Experiment gives BN (hexagonal (h-BN), P63/mmc) a smallest direct gap of 6.45 eV (film, doped, 300 K, photocurrent excitation spectroscopy). With DFT-HSE06, we obtain for w-BN [No. 186] a calculated E<sub>g</sub> (direct) of 9.998 eV. When SiO2 (P42/mnm) is measured, a = 4.179, c = 2.665 Å (stishovite, 298 K, X-ray diffraction) and the density is 4.28 g/cm³ (stishovite, ambient conditions). With DFT (LDA), we obtain for stishovite (SiO2) [P42/mnm] a lattice parameter a of 4.171 Å, a lattice parameter c of 2.677 Å, a mass density of 4.283 g cm⁻³, an average nearest-neighbor distance of 1.763 Å, a shortest center-to-vertex distance in the O coordination polyhedron of 1.763 Å and a distance from oxygen to the furthest atom in its first coordination sphere of 1.802 Å.